Calculated properties

Crystal	Space group	Case	observed	Theory	Volume [Å³/atom]
GeSc2Se2Te2	Imm2	-	-	PBEsol	25.4
tetragonal yttrium tantalate	P-4m2	at a pressure of 2.5 GPa	YTaO4 (P2/c) at ambient pressure: volume = 12.25 Å³/atom (diffraction)	PBEsol	11.1